Relaxed structures from a DFT study of interstitial Au in ZnS (F-43m)

They can include metastable forms and reference structures, such as a clean host or a free molecule. Learned potentials proposed many of the starting structures, and made any amorphous part.

A periodic cell (AuS27Zn27, charge +3), relaxed in r2SCAN with forces of up to 0.12 eV/Å left:
55
Lattice="-8.0852 0 8.0852 0 8.0852 8.0852 -8.0852 8.0852 0" pbc="T T T"
Zn -2.646 0.134 2.626
Zn -5.449 7.957 2.64
Zn -2.701 5.346 2.683
S -4.053 4.017 4.032
S -6.789 6.651 4.034
S -9.393 9.478 4.039
Zn -8.087 8.076 5.327
Zn -5.464 0.132 5.423
Zn -2.697 2.714 5.381
Zn -5.409 5.348 5.374
Zn -2.669 7.958 5.406
Zn -8.064 13.473 5.413
Zn -10.756 5.747 5.459
Zn -5.474 10.497 5.451
S -6.765 4.007 6.727
S -4.066 6.657 6.747
S -9.424 12.113 6.731
S -9.37 6.798 6.807
S -6.8 9.335 6.787
S -12.128 9.471 6.756
Zn -5.444 2.679 8.097
Zn -8.085 5.338 8.087
Zn -10.852 8.079 8.088
Zn -5.341 8.072 8.072
Zn -0.013 8.064 8.067
Zn -8.099 10.788 8.073
Zn -10.756 13.474 8.075
Zn -5.452 13.492 8.058
S -9.42 4.004 9.427
S -12.132 6.651 9.396
S -6.794 6.785 9.374
S -9.39 9.336 9.372
S -14.822 9.366 9.418
S -4.063 9.484 9.385
S -6.772 12.118 9.413
S -9.469 14.839 9.419
S -12.135 12.105 9.46
Zn -5.436 5.612 10.689
Zn -10.755 10.516 10.658
Zn -16.118 10.763 10.73
Zn -8.137 13.495 10.717
Zn -8.099 8.071 10.827
Zn -5.41 10.809 10.764
S -9.408 6.649 12.109
S -12.144 9.202 12.109
S -6.799 9.49 12.107
S -14.736 12.101 12.127
S -9.532 12.103 12.106
S -12.153 15.05 12.095
Au -12.078 12.119 12.19
Zn -8.158 10.772 13.507
S -9.46 9.367 14.8
S -12.146 12.098 14.776
S -14.82 14.838 14.793
Zn -10.735 10.77 16.126

A periodic cell (AuS27Zn27, charge +1), relaxed in r2SCAN with forces of up to 0.13 eV/Å left:
55
Lattice="-8.0852 0 8.0852 0 8.0852 8.0852 -8.0852 8.0852 0" pbc="T T T"
Zn -2.649 2.612 0.053
Zn -0.083 2.617 2.618
Zn -5.436 8.049 2.631
Zn -2.699 0.022 2.68
Zn -5.405 2.729 2.688
S -4.056 4.067 4.025
S -6.748 6.747 4.033
S -9.458 9.438 4.044
Zn -8.15 8.046 5.348
Zn -5.409 0.069 5.373
Zn -8.096 2.731 5.378
Zn -2.718 2.733 5.374
Zn -5.402 5.401 5.38
Zn -10.714 5.502 5.362
Zn -2.656 8.042 5.413
Zn -5.404 9.919 5.376
S -6.758 4.069 6.727
S -4.054 6.744 6.73
S -12.145 9.477 6.723
S -9.449 12.162 6.715
S -9.434 6.792 6.763
S -6.871 9.292 6.853
Zn -8.108 0.027 8.083
Zn -5.41 2.734 8.063
Zn -8.101 5.41 8.07
Zn -2.702 5.41 8.08
Zn -5.371 8.04 8.13
Zn -10.796 8.16 8.073
Zn -8.12 10.879 8.094
Zn -13.513 5.504 8.157
S -9.449 4.059 9.421
S -12.106 6.792 9.434
S -6.795 6.789 9.408
S -14.827 9.441 9.409
S -4.065 9.434 9.439
S -9.452 9.507 9.417
S -12.154 12.163 9.417
S -6.741 12.163 9.424
S -9.445 14.837 9.424
Zn -5.388 5.5 10.683
Zn -10.778 10.881 10.748
Zn -10.8 5.41 10.767
Zn -8.113 8.16 10.757
Zn -8.102 13.497 10.768
S -15.106 12.366 11.848
S -12.017 9.294 11.998
S -9.463 6.791 12.075
S -6.759 9.473 12.11
S -9.448 12.164 12.129
S -12.143 14.874 12.114
Zn -8.189 5.503 13.48
Au -13.5 12.333 13.476
S -9.436 9.438 14.802
S -14.841 14.877 14.811
S -11.874 12.364 15.086

A periodic cell (AuS27Zn27, charge -1), relaxed in r2SCAN with forces of up to 0.16 eV/Å left:
55
Lattice="-8.0852 0 8.0852 0 8.0852 8.0852 -8.0852 8.0852 0" pbc="T T T"
Zn -0.167 2.66 2.534
Zn -5.417 2.752 2.725
Zn -8.099 5.426 2.685
Zn -10.783 8.102 2.717
S -4.049 4.091 4.032
S -6.751 6.763 4.034
S -9.455 9.454 4.033
Zn -10.718 5.552 5.338
Zn -2.716 2.735 5.371
Zn -8.062 2.753 5.368
Zn -5.397 5.425 5.388
Zn -8.083 8.14 5.364
Zn -4.58 9.816 6.204
S -6.755 4.092 6.735
S -4.045 6.704 6.738
S -9.412 6.831 6.727
S -12.155 9.459 6.717
S -9.443 12.163 6.713
S -6.875 9.407 6.789
Zn -2.947 10.483 7.838
Zn -8.069 0.016 8.085
Zn -5.415 2.737 8.069
Zn -8.179 5.388 8.084
Zn -2.706 5.398 8.076
Zn -10.795 8.137 8.079
Zn -5.381 8.145 8.088
Zn -8.106 10.832 8.075
Zn -13.532 5.553 8.152
S -9.595 3.964 9.273
S -6.807 6.779 9.362
S -14.839 9.456 9.412
S -9.456 9.5 9.415
S -12.154 12.163 9.426
S -6.747 12.172 9.424
S -9.446 14.843 9.424
S -12.144 6.828 9.463
S -4.108 9.405 9.597
Zn -10.784 5.385 10.693
Zn -5.439 5.482 10.689
Zn -8.127 8.119 10.74
Zn -13.51 8.141 10.785
Zn -10.796 10.833 10.766
S -15.145 12.31 11.808
S -12.083 9.405 11.993
S -9.506 6.779 12.061
S -6.772 9.462 12.099
S -9.446 12.174 12.122
S -12.161 14.859 12.092
Zn -8.178 5.482 13.429
Zn -5.424 8.127 13.446
Au -13.538 12.076 13.413
Zn -10.781 8.143 13.484
S -9.275 9.405 14.76
S -14.863 14.86 14.794
S -11.945 12.532 15.011

A periodic cell (AuS27Zn27, atomic moments summing to 0.6 μB), relaxed in r2SCAN:
55
Lattice="-8.0852 0 8.0852 0 8.0852 8.0852 -8.0852 8.0852 0" pbc="T T T"
Zn -0.123 2.64 2.577
Zn -2.708 0.025 2.69
Zn -5.422 2.739 2.693
Zn -5.427 8.121 2.696
S -4.062 4.073 4.021
S -6.757 6.759 4.028
S -9.461 9.447 4.03
Zn -10.72 5.535 5.328
Zn -8.093 2.738 5.363
Zn -2.718 2.737 5.367
Zn -5.41 5.416 5.374
Zn -8.087 8.122 5.36
Zn -4.635 9.859 6.149
S -6.765 4.074 6.721
S -4.057 6.733 6.728
S -9.425 6.821 6.731
S -12.158 9.475 6.712
S -9.449 12.159 6.717
S -6.83 9.393 6.794
Zn -2.774 10.638 8.012
Zn -8.095 0.025 8.074
Zn -5.418 2.738 8.066
Zn -8.146 5.401 8.058
Zn -2.709 5.404 8.075
Zn -13.542 5.533 8.149
Zn -5.43 8.069 8.106
Zn -10.806 8.15 8.066
Zn -8.105 10.835 8.072
S -9.528 4.016 9.341
S -12.138 6.819 9.447
S -6.812 6.766 9.392
S -14.841 9.448 9.408
S -9.464 9.5 9.406
S -12.153 12.159 9.419
S -6.755 12.169 9.416
S -9.453 14.849 9.416
S -4.099 9.42 9.48
Zn -10.811 5.4 10.724
Zn -5.413 5.476 10.693
Zn -8.13 8.14 10.739
Zn -10.799 10.837 10.765
Zn -8.108 13.511 10.762
S -15.131 12.338 11.822
S -12.078 9.393 12.037
S -9.477 6.767 12.058
S -6.774 9.462 12.097
S -9.454 12.171 12.115
S -12.161 14.872 12.093
Zn -10.765 8.069 13.437
Zn -5.42 8.14 13.449
Au -13.534 12.113 13.418
Zn -8.176 5.476 13.455
S -9.394 9.419 14.769
S -14.861 14.872 14.793
S -11.928 12.439 15.027

A periodic cell (AuS27Zn27, charge +2, atomic moments summing to 0.8 μB), relaxed in r2SCAN with forces of up to 0.13 eV/Å left:
55
Lattice="-8.0852 0 8.0852 0 8.0852 8.0852 -8.0852 8.0852 0" pbc="T T T"
Zn -2.658 0.104 2.633
Zn -5.443 7.971 2.644
Zn -2.703 5.353 2.684
S -4.052 4.022 4.031
S -6.779 6.669 4.032
S -9.411 9.462 4.038
Zn -8.086 8.077 5.329
Zn -5.455 0.101 5.417
Zn -2.699 2.71 5.379
Zn -5.406 5.353 5.374
Zn -2.674 7.975 5.404
Zn -8.07 13.469 5.403
Zn -10.732 5.697 5.468
Zn -5.477 10.537 5.456
S -6.758 4.012 6.722
S -4.062 6.674 6.74
S -12.129 9.456 6.743
S -9.428 12.116 6.729
S -9.366 6.8 6.808
S -6.796 9.348 6.784
Zn -5.439 2.67 8.079
Zn -8.085 5.329 8.084
Zn -10.844 8.08 8.085
Zn -5.346 8.069 8.073
Zn -0.013 8.07 8.07
Zn -8.098 10.795 8.074
Zn -10.764 13.471 8.075
Zn -5.441 13.484 8.06
S -9.43 4.01 9.427
S -12.132 6.671 9.401
S -6.796 6.782 9.372
S -14.824 9.38 9.42
S -9.392 9.352 9.376
S -4.063 9.468 9.397
S -12.145 12.105 9.427
S -6.766 12.122 9.415
S -9.463 14.831 9.416
Zn -5.453 5.579 10.682
Zn -10.748 10.551 10.664
Zn -16.145 10.755 10.735
Zn -8.131 13.486 10.728
Zn -8.099 8.07 10.819
Zn -5.409 10.802 10.766
S -9.416 6.669 12.112
S -12.144 9.239 12.11
S -6.783 9.47 12.107
S -14.783 12.103 12.115
S -9.488 12.112 12.117
S -12.149 15.003 12.1
Au -12.086 12.129 12.181
Zn -8.137 10.763 13.497
S -9.457 9.38 14.803
S -12.133 12.111 14.807
S -14.827 14.829 14.799
Zn -10.748 10.761 16.142

A periodic cell (AuS27Zn27, charge +1), relaxed in r2SCAN with forces of up to 0.18 eV/Å left:
55
Lattice="-8.0852 0 8.0852 0 8.0852 8.0852 -8.0852 8.0852 0" pbc="T T T"
Zn -0.026 0.028 0.006
Zn -0.026 2.689 2.694
Zn -2.712 5.364 2.716
Zn -5.402 8.11 2.716
Zn -5.327 2.547 2.787
Zn -8.118 5.454 2.814
S -9.437 9.383 4.038
S -4.04 4.006 4.083
S -6.713 6.752 4.085
Zn -10.859 10.64 5.331
Zn -5.41 5.362 5.411
Zn -8.13 7.993 5.352
Zn -2.727 8.107 5.393
S -6.684 9.281 6.649
S -9.651 12.238 6.557
S -6.758 4.015 6.747
S -9.463 6.693 6.744
S -4.077 6.743 6.721
S -12.152 9.39 6.766
Zn -8.346 10.016 7.872
Zn -5.423 2.681 8.096
Zn -8.114 5.352 8.093
Zn -13.383 5.479 8.081
Zn -2.799 5.451 8.12
Zn -10.842 8.002 8.079
Zn -5.388 8.019 8.124
Zn -2.717 10.771 8.095
Au -7.962 12.357 8.142
S -9.466 4.019 9.446
S -6.763 6.697 9.437
S -4.05 9.384 9.431
S -12.158 12.118 9.43
S -12.111 6.757 9.492
S -9.558 9.292 9.536
S -14.844 9.422 9.451
S -9.449 14.825 9.454
S -6.4 12.356 9.8
Zn -8.075 8.02 10.813
Zn -10.837 10.822 10.806
Zn -13.5 13.456 10.793
Zn -10.813 16.146 10.797
S -9.484 6.752 12.124
S -12.155 9.454 12.148
S -14.862 12.118 12.135
S -9.449 12.106 12.136
S -12.152 14.788 12.138
S -6.772 9.389 12.152
Zn -8.095 5.452 13.4
Zn -5.394 8.077 13.471
Zn -13.501 10.819 13.467
Zn -8.107 10.768 13.491
Zn -10.816 13.438 13.479
S -9.462 9.426 14.829
S -12.162 12.11 14.846
S -14.834 14.838 14.825

A periodic cell (AuS64Zn64, charge +1), relaxed in r2SCAN:
129
Lattice="-10.7802 0 10.7802 0 10.7802 10.7802 -10.7802 10.7802 0" pbc="T T T"
Zn -0.013 0.028 0.015
Zn -2.685 2.688 0.01
Zn -5.313 5.289 0.08
Zn -8.095 8.19 0.107
Zn -5.381 2.687 2.706
Zn -0.009 2.688 2.686
Zn -8.085 5.393 2.704
Zn -2.695 5.383 2.696
Zn -10.787 8.087 2.702
Zn -5.388 8.085 2.698
Zn -8.102 10.786 2.7
S -4.045 4.042 4.046
S -6.734 6.735 4.037
S -9.43 9.423 4.044
S -12.127 12.122 4.044
Zn -0.078 5.29 5.314
Zn -8.109 13.365 5.306
Zn -5.376 0.025 5.379
Zn -8.086 2.703 5.393
Zn -2.705 2.687 5.383
Zn -10.778 5.39 5.393
Zn -5.392 5.392 5.393
Zn -13.469 8.087 5.384
Zn -8.084 8.077 5.391
Zn -2.698 8.085 5.388
Zn -10.792 10.757 5.38
Zn -5.381 10.754 5.382
S -6.736 4.043 6.737
S -9.432 6.734 6.738
S -4.035 6.735 6.735
S -12.127 9.422 6.741
S -6.733 9.421 6.735
S -14.823 12.135 6.74
S -9.435 12.099 6.736
S -12.136 14.796 6.751
Zn -8.086 0.039 8.085
Zn -10.778 2.704 8.084
Zn -5.392 2.704 8.087
Zn -13.468 5.393 8.086
Zn -8.085 5.39 8.085
Zn -2.702 5.392 8.085
Zn -10.779 8.076 8.087
Zn -5.39 8.076 8.084
Zn -16.066 8.189 8.077
Zn -0.106 8.19 8.095
Zn -8.085 10.746 8.085
Zn -13.471 10.785 8.069
Zn -2.699 10.786 8.104
Zn -10.864 13.364 8.062
Zn -5.305 13.365 8.111
Zn -8.086 15.226 8.084
S -9.433 4.043 9.434
S -12.134 6.735 9.437
S -6.737 6.734 9.434
S -9.436 9.421 9.437
S -4.043 9.423 9.431
S -17.513 12.136 9.438
S -6.734 12.097 9.436
S -14.819 14.826 9.433
S -12.129 17.531 9.42
S -14.78 9.488 9.463
S -12.16 12.091 9.462
S -9.562 14.623 9.566
Zn -8.083 2.704 10.779
Zn -10.778 5.393 10.778
Zn -5.392 5.391 10.779
Zn -13.473 8.085 10.783
Zn -8.086 8.076 10.78
Zn -2.701 8.087 10.788
Zn -16.157 10.817 10.794
Zn -10.789 10.753 10.79
Zn -5.378 10.756 10.793
Zn -13.477 13.492 10.787
Zn -10.8 16.24 10.8
Zn -8.059 13.364 10.866
S -12.125 4.042 12.126
S -14.809 6.732 12.142
S -9.436 6.735 12.135
S -12.136 9.422 12.137
S -6.739 9.422 12.129
S -20.211 12.136 12.129
S -14.809 12.148 12.141
S -4.041 12.121 12.13
S -17.518 14.826 12.132
S -12.118 14.844 12.12
S -6.75 14.796 12.139
S -14.823 17.513 12.128
S -9.419 17.531 12.13
S -12.125 20.209 12.127
S -17.488 9.489 12.172
S -9.46 12.091 12.162
Zn -8.086 5.392 13.468
Zn -10.782 8.085 13.473
Zn -5.383 8.087 13.47
Zn -13.475 10.782 13.476
Zn -8.066 10.786 13.473
Zn -16.163 13.492 13.473
Zn -10.786 13.492 13.478
Zn -13.475 16.173 13.476
Zn -13.474 21.555 13.476
S -12.141 6.733 14.81
S -14.814 9.422 14.815
S -9.461 9.488 14.781
S -17.489 12.092 14.79
S -12.141 12.148 14.81
S -6.737 12.134 14.826
S -20.201 14.797 14.815
S -14.831 14.844 14.832
S -9.431 14.826 14.82
S -17.531 17.531 14.821
S -12.126 17.513 14.825
S -14.824 20.209 14.826
Zn -8.075 8.188 16.066
Zn -10.794 10.817 16.157
Zn -13.473 13.492 16.164
Zn -16.15 16.24 16.151
S -20.477 17.735 17.255
S -17.386 14.624 17.388
S -12.171 9.489 17.49
S -14.789 12.091 17.491
S -9.438 12.135 17.513
S -12.131 14.826 17.52
S -14.821 17.532 17.533
S -17.51 20.246 17.512
Au -18.87 17.647 18.871
S -12.127 12.136 20.213
S -14.813 14.797 20.202
S -20.221 20.247 20.222
S -17.254 17.733 20.48

A periodic cell (AuS64Zn64, charge -1), relaxed in r2SCAN:
129
Lattice="-10.7802 0 10.7802 0 10.7802 10.7802 -10.7802 10.7802 0" pbc="T T T"
Zn -0.012 0.018 0.004
Zn -5.363 2.681 2.749
Zn -0.015 2.695 2.685
Zn -8.084 5.403 2.725
Zn -8.096 10.788 2.706
S -4.022 4.054 4.047
S -6.73 6.746 4.047
S -9.437 9.413 4.034
S -12.126 12.114 4.043
Zn -0.072 5.304 5.316
Zn -8.12 13.4 5.329
Zn -5.385 0.019 5.377
Zn -2.704 2.695 5.374
Zn -10.779 5.388 5.39
Zn -5.391 5.388 5.378
Zn -8.078 8.078 5.385
Zn -10.785 10.75 5.381
S -6.74 4.041 6.733
S -9.431 6.733 6.736
S -4.04 6.729 6.734
S -12.133 9.413 6.73
S -6.731 9.416 6.726
S -14.82 12.133 6.732
S -9.441 12.085 6.727
S -12.15 14.801 6.728
Zn -10.839 13.401 8.045
Zn -8.093 0.019 8.077
Zn -5.39 2.7 8.082
Zn -13.442 5.403 8.085
Zn -8.088 5.387 8.082
Zn -2.692 5.392 8.082
Zn -10.782 8.079 8.09
Zn -5.387 8.081 8.081
Zn -16.081 8.208 8.06
Zn -8.081 10.741 8.088
Zn -13.46 10.787 8.071
Zn -5.376 13.49 8.118
Zn -7.492 15.105 8.678
S -9.437 4.042 9.429
S -12.121 6.747 9.438
S -6.739 6.731 9.43
S -9.443 9.416 9.438
S -4.033 9.42 9.428
S -6.732 12.044 9.436
S -17.519 12.133 9.431
S -12.152 12.101 9.439
S -14.82 14.824 9.431
S -12.13 17.53 9.421
S -14.757 9.493 9.453
S -9.633 14.674 9.485
Zn -5.88 15.602 10.289
Zn -13.42 2.68 10.806
Zn -8.088 2.7 10.78
Zn -10.791 5.389 10.779
Zn -5.39 5.39 10.779
Zn -13.534 8.026 10.825
Zn -8.088 8.081 10.782
Zn -2.696 8.082 10.778
Zn -16.164 10.788 10.784
Zn -10.797 10.766 10.793
Zn -5.382 10.753 10.787
Zn -13.467 13.48 10.783
Zn -8.05 13.489 10.794
Zn -10.787 16.187 10.769
Zn -18.887 8.205 10.865
S -12.122 4.053 12.147
S -14.899 6.661 12.051
S -9.435 6.73 12.131
S -12.146 9.412 12.121
S -6.741 9.42 12.136
S -20.218 12.132 12.129
S -14.816 12.142 12.133
S -9.453 12.12 12.117
S -4.037 12.121 12.132
S -17.518 14.824 12.129
S -12.135 14.842 12.13
S -14.824 17.515 12.127
S -9.422 17.516 12.114
S -12.126 20.204 12.127
S -17.496 9.492 12.19
S -6.773 14.755 12.283
Zn -13.542 5.447 13.408
Zn -16.125 8.026 13.415
Zn -8.096 10.81 13.443
Zn -8.087 5.392 13.477
Zn -10.8 8.081 13.468
Zn -5.392 8.083 13.474
Zn -13.477 10.77 13.473
Zn -2.698 10.775 13.471
Zn -16.167 13.48 13.483
Zn -10.781 13.482 13.456
Zn -13.472 16.172 13.478
Zn -10.776 18.849 13.464
S -12.156 6.723 14.794
S -14.828 9.411 14.803
S -9.462 9.482 14.769
S -17.508 12.099 14.797
S -12.145 12.148 14.804
S -6.747 12.113 14.831
S -20.22 14.8 14.799
S -14.82 14.843 14.815
S -9.449 14.828 14.825
S -17.529 17.53 14.82
S -12.125 17.517 14.823
S -14.822 20.205 14.824
Zn -13.482 8.08 16.149
Zn -8.098 8.161 16.089
Zn -10.803 10.806 16.147
Zn -16.156 10.765 16.153
Zn -13.493 13.482 16.168
Zn -8.092 13.483 16.157
Zn -16.18 16.188 16.164
Zn -13.484 18.849 16.172
S -17.465 14.676 17.317
S -20.459 17.688 17.271
S -12.18 9.482 17.487
S -14.832 12.12 17.497
S -9.443 12.136 17.506
S -12.124 14.827 17.5
S -14.833 17.517 17.527
S -17.518 20.25 17.489
Zn -10.861 8.16 18.851
Zn -13.507 10.809 18.853
Zn -10.791 13.483 18.858
Au -18.847 17.519 18.88
S -12.118 12.112 20.202
S -14.667 14.755 20.176
S -20.241 20.249 20.212
S -17.24 17.867 20.486

A periodic cell (AuS64Zn64, atomic moments summing to 0.6 μB), relaxed in r2SCAN:
129
Lattice="-10.7802 0 10.7802 0 10.7802 10.7802 -10.7802 10.7802 0" pbc="T T T"
Zn -0.011 0.014 0.006
Zn -2.66 2.663 0.012
Zn -8.128 8.213 0.094
Zn -2.743 5.383 2.647
Zn -5.377 2.663 2.73
Zn -0.001 2.684 2.687
Zn -8.09 5.391 2.718
Zn -10.78 8.086 2.699
Zn -8.088 10.81 2.723
S -4.037 4.033 4.046
S -6.734 6.737 4.042
S -9.432 9.434 4.041
S -12.132 12.123 4.038
Zn -0.092 5.286 5.297
Zn -5.383 0.014 5.379
Zn -2.703 2.684 5.389
Zn -5.392 5.385 5.386
Zn -13.472 8.087 5.39
Zn -8.085 8.083 5.385
Zn -10.788 10.772 5.382
Zn -8.098 13.434 5.377
S -6.743 4.036 6.734
S -9.436 6.736 6.734
S -4.042 6.73 6.732
S -12.129 9.434 6.738
S -6.737 9.423 6.73
S -14.823 12.123 6.736
S -9.436 12.101 6.734
S -12.143 14.794 6.745
Zn -16.076 8.214 8.043
Zn -8.093 0.021 8.078
Zn -5.391 2.696 8.082
Zn -13.453 5.391 8.081
Zn -8.089 5.389 8.082
Zn -2.698 5.39 8.083
Zn -10.786 8.083 8.085
Zn -5.391 8.081 8.08
Zn -0.095 8.158 8.078
Zn -13.448 10.811 8.083
Zn -8.084 10.76 8.086
Zn -2.708 10.778 8.086
Zn -10.792 13.435 8.073
Zn -7.335 15.201 8.835
S -9.437 4.036 9.428
S -12.129 6.737 9.436
S -6.74 6.733 9.43
S -9.441 9.423 9.434
S -4.036 9.416 9.431
S -17.521 12.131 9.429
S -12.13 12.123 9.444
S -6.728 12.081 9.442
S -14.825 14.823 9.43
S -12.125 17.514 9.428
S -14.772 9.496 9.451
S -9.523 14.704 9.514
Zn -5.449 15.978 10.722
Zn -8.089 2.696 10.78
Zn -10.784 5.386 10.778
Zn -5.391 5.391 10.779
Zn -13.507 8.057 10.787
Zn -8.091 8.081 10.78
Zn -5.383 10.747 10.787
Zn -16.164 10.809 10.787
Zn -10.802 10.759 10.784
Zn -8.1 13.399 10.847
Zn -13.469 13.486 10.78
Zn -10.774 16.184 10.787
Zn -13.473 18.858 10.781
S -12.125 4.033 12.133
S -14.881 6.674 12.069
S -9.438 6.73 12.128
S -12.155 9.41 12.122
S -6.739 9.416 12.134
S -20.215 12.123 12.127
S -4.04 12.111 12.13
S -14.817 12.151 12.133
S -17.52 14.823 12.125
S -12.13 14.836 12.13
S -14.821 17.514 12.129
S -9.422 17.525 12.132
S -12.125 20.207 12.126
S -17.5 9.496 12.179
S -9.466 12.082 12.154
S -6.767 14.76 12.209
Zn -16.163 8.057 13.443
Zn -8.088 5.39 13.472
Zn -10.804 8.077 13.464
Zn -13.484 10.778 13.466
Zn -8.084 10.778 13.462
Zn -16.171 13.486 13.481
Zn -10.789 13.482 13.47
Zn -13.474 16.171 13.477
Zn -16.169 18.858 13.477
Zn -13.475 21.549 13.476
S -12.174 6.717 14.776
S -14.829 9.41 14.795
S -9.471 9.477 14.766
S -17.507 12.123 14.82
S -12.148 12.139 14.803
S -6.745 12.109 14.823
S -20.205 14.794 14.807
S -14.821 14.836 14.82
S -9.443 14.819 14.827
S -17.523 17.514 14.825
S -12.129 17.522 14.822
S -14.825 20.206 14.825
Zn -13.486 8.077 16.147
Zn -8.092 8.158 16.076
Zn -16.167 10.759 16.148
Zn -10.801 10.802 16.149
Zn -13.481 13.482 16.162
Zn -8.088 13.473 16.164
Zn -16.164 16.184 16.176
Zn -10.784 16.173 16.166
S -20.502 17.712 17.228
S -17.438 14.704 17.427
S -12.184 9.477 17.479
S -14.797 12.083 17.484
S -9.444 12.129 17.507
S -12.124 14.82 17.508
S -14.819 17.525 17.529
S -17.525 20.247 17.489
Zn -16.104 13.4 18.85
Au -18.909 17.47 18.822
Zn -10.787 13.473 18.862
S -12.127 12.109 20.205
S -14.742 14.76 20.183
S -20.242 20.246 20.206
S -17.305 17.804 20.426

A periodic cell (AuS27Zn27, charge +1), relaxed in r2SCAN with forces of up to 0.18 eV/Å left:
55
Lattice="-8.0852 0 8.0852 0 8.0852 8.0852 -8.0852 8.0852 0" pbc="T T T"
Zn -8.079 8.058 0.042
Zn -2.706 2.716 0.06
Zn -2.694 5.206 2.595
Zn -5.496 8.055 2.635
Zn -5.402 2.689 2.719
Zn -8.086 5.389 2.709
Zn -10.782 8.085 2.725
Zn -8.07 10.769 2.726
S -4.038 4.024 4.049
S -6.742 6.736 4.051
S -9.426 9.427 4.056
Zn -8.049 2.74 5.355
Zn -10.783 5.398 5.398
Zn -5.374 5.409 5.367
Zn -13.472 8.079 5.398
Zn -8.1 8.082 5.397
Zn -10.777 10.772 5.395
Zn -8.04 13.39 5.534
Zn -5.532 10.865 5.571
Zn -2.968 8.448 5.948
S -6.699 4.044 6.714
S -9.424 6.719 6.741
S -12.124 9.421 6.734
S -4.093 6.722 6.832
S -6.779 9.398 6.801
S -9.463 12.105 6.786
Zn -5.376 2.697 8.066
Zn -8.055 5.382 8.051
Zn -10.775 8.083 8.054
Zn -8.117 10.779 8.127
Zn -5.438 13.431 8.08
Zn -10.768 13.486 8.135
Zn -5.421 8.099 8.164
S -9.363 3.978 9.384
S -12.142 6.698 9.383
S -6.702 6.689 9.411
S -14.83 9.448 9.409
S -12.144 12.136 9.423
S -9.44 9.41 9.454
S -4.038 9.432 9.464
S -6.752 12.107 9.457
S -9.429 14.822 9.464
Zn -7.983 8.078 10.732
Zn -10.765 10.859 10.75
Zn -13.47 13.47 10.806
Au -10.948 7.75 11.725
S -9.122 6.407 11.912
S -6.737 9.413 12.143
S -12.31 9.625 12.088
S -9.438 12.132 12.138
S -12.13 14.809 12.146
S -14.812 12.109 12.162
S -14.819 14.817 14.85
S -9.345 9.522 14.91
S -12.117 12.119 14.854

A periodic cell (AuS27Zn27, charge -1), relaxed in r2SCAN with forces of up to 0.23 eV/Å left:
55
Lattice="-8.0852 0 8.0852 0 8.0852 8.0852 -8.0852 8.0852 0" pbc="T T T"
Zn -5.382 5.35 0.045
Zn -2.582 5.266 2.776
Zn -0.569 3.38 3.222
S -9.142 9.177 3.742
S -4.292 4.121 4.049
S -6.723 6.695 4.027
Zn -2.191 3.752 4.845
Zn -8.022 8.021 5.388
Au -10.74 9.392 5.376
Zn -8.097 13.454 5.386
Zn -5.469 5.438 5.457
S -6.739 4.012 6.747
S -9.423 6.708 6.735
S -6.752 9.428 6.73
S -4.063 6.756 6.757
S -9.426 12.229 6.929
S -12.337 9.215 6.996
Zn -8.036 5.405 8.042
Zn -16.084 8.101 8.147
Zn -5.392 8.122 8.095
Zn -8.119 10.746 8.091
Zn -2.755 5.436 8.151
Zn -10.802 7.95 8.204
Zn -13.581 10.792 8.205
S -9.417 4.07 9.246
S -6.726 6.748 9.429
S -9.454 9.396 9.438
S -6.754 12.059 9.438
S -9.407 14.773 9.416
S -12.105 6.606 9.533
S -14.853 9.446 9.501
S -4.029 9.43 9.451
S -12.128 12.11 9.451
Zn -13.501 8.073 10.708
Zn -10.78 16.091 10.711
Zn -5.374 5.391 10.76
Zn -8.08 8.105 10.786
Zn -5.42 10.737 10.801
Zn -10.801 10.753 10.799
Zn -8.08 13.443 10.781
S -12.146 9.39 12.125
S -9.425 12.08 12.137
S -12.125 14.787 12.122
S -9.409 6.823 12.154
S -6.73 9.382 12.163
S -14.71 12.176 12.153
Zn -10.78 8.111 13.485
Zn -8.089 10.744 13.503
Zn -13.465 10.763 13.459
Zn -10.779 13.439 13.477
Zn -13.541 16.067 13.517
S -9.411 9.379 14.848
S -12.132 12.094 14.826
S -14.841 14.742 14.873
Zn -10.764 10.75 16.141

A periodic cell (AuS27Zn27, charge -1), relaxed in r2SCAN with forces of up to 0.12 eV/Å left:
55
Lattice="-8.0852 0 8.0852 0 8.0852 8.0852 -8.0852 8.0852 0" pbc="T T T"
Zn -5.364 2.729 2.701
Zn -10.741 8.092 2.692
Zn -5.612 8.003 2.986
S -4.014 4.063 4.044
S -9.367 9.421 4.021
S -6.864 6.558 4.166
Zn -2.541 2.821 5.238
Zn -5.323 0.035 5.338
Zn -8.088 8.071 5.4
Zn -5.369 5.315 5.45
S -11.952 9.51 6.371
S -9.388 6.635 6.702
S -4.036 6.743 6.711
S -6.714 9.419 6.71
S -9.36 12.209 6.696
S -6.684 3.929 6.787
Zn -10.413 8.344 7.749
Zn -2.636 5.477 8.048
Zn -7.987 10.86 8.007
Zn -10.761 2.714 8.09
Zn -8.011 5.343 8.081
Zn -16.158 8.122 8.122
Zn -5.355 8.104 8.074
Zn -13.276 10.798 8.149
Zn -5.416 13.441 8.059
Au -12.357 8.748 9.122
S -9.415 4.069 9.43
S -6.714 6.745 9.399
S -4.015 9.44 9.441
S -9.182 9.483 9.354
S -6.742 12.112 9.436
S -12.077 12.357 9.425
S -9.391 14.82 9.44
S -15.006 9.429 9.576
S -12.337 6.377 9.672
Zn -11.05 10.52 10.454
Zn -8.109 2.786 10.826
Zn -10.702 5.391 10.82
Zn -5.37 5.472 10.781
Zn -8.012 8.116 10.755
Zn -8.178 13.359 10.784
S -9.53 11.964 12.042
S -9.399 6.804 12.114
S -6.709 9.447 12.123
S -14.794 12.194 12.138
S -12.077 14.819 12.127
S -12.201 9.412 12.26
Zn -8.102 10.795 13.447
Zn -10.751 13.395 13.394
Zn -8.022 5.51 13.468
Zn -10.77 8.121 13.489
Zn -13.476 10.835 13.504
S -9.417 9.435 14.838
S -12.107 12.139 14.827
S -14.76 14.897 14.836
